Calculated properties

| Formula | Symmetry | Case | Method | Remark | Result | experimental value |
|---|---|---|---|---|---|---|
| alpha-CTa2 | P-3m1 | - | PBEsol | - | average volume per atom 13.6 Å³/atom | volume = 13.77 Å³/atom (293 K, diffraction) |
| BaSbAs | P21/m | - | MACE-MPA-0 (machine-learned potential) | - | Voigt–Reuss–Hill shear modulus 13.66 GPa; Hill-averaged Young's modulus 36.07 GPa; ν_VRH 0.320; isotropic aggregate VP 3.050 km s⁻¹; polycrystalline shear wave velocity 1.568 km s⁻¹; ΘD (elastic) 162.6 K | - |
| SrMgS2O8 | R-3 | - | HSE06 | doubtful: it includes the strain energy of another functional's geometry | ΔHf -2.22 eV atom⁻¹ | - |
| InNbS3 | P21/m | ε_biax = -1% in the (100) plane | r2SCAN+D3(BJ) | - | average volume per atom 19.3 Å³/atom | - |
| Ag5F4I | I4/m | ε_biax = +1.5% in the (001) plane | r2SCAN | - | E_strain 2.516 meV/atom; half-trace of the in-plane stress tensor (compression negative) 1.767 GPa | - |
| wurtzite-kesterite CZSiS | - | uniaxially strained by -0.5% along [100] | r2SCAN | - | orientationally averaged effective hole mass (harmonic average) 0.851 m_0; E_strain 0.195 meV/atom; uniaxial tensile stress (negative in compression) -0.802 GPa | - |
| NpPd2Si2 | I4/mmm | - | MACE-MPA-0 (machine-learned potential) | not the ground state | Voigt–Reuss–Hill shear modulus 50.95 GPa; Hill-averaged Young's modulus 135.5 GPa; elastic modulus C11 170.8 GPa; elastic modulus C12 90.01 GPa; elastic modulus C13 121.7 GPa; elastic modulus C33 215.2 GPa | - |
| LaCoSi | P4/nmm | - | TM | - | average volume per atom 19.3 Å³/atom | - |
| NpSn3 | P4/mmm | (100) plane strained biaxially by +1.5%, remaining dimensions unchanged | HISS | - | magnetic moment per atom 0.00 μB/atom | - |
| CoPtGeSi | Pmc21 | +5.4% shear strain between [001] and [100] | mBEEF | - | calculated bandgap energy 0.00 eV | - |
| PrPtPdIn | P63mc | - | LDA | - | N(E) within ~0.2 eV of EF 3.389 states/eV per atom; spin polarisation of the electronic states near the Fermi level 83.30 %; maximum spin magnetic moment on a single atom 1.943 μB | - |
| CaOsF6 | R-3m | - | HSE06 | doubtful | calculated bandgap energy 2.14 eV | - |